Task: estimate the LDA result for tetragonal Cr2Pt3 [No. 139].
Answer: computed energy band gap 0.00 eV

Experimentally, ScVO4 (I41/amd) has an optical gap of 3.49 eV (77 K, lowest band of the luminescence excitation spectrum).
Q: What does HSE06 give for scheelite-type scandium vanadate [No. 88]?
A: The computed energy band gap is 4.12 eV.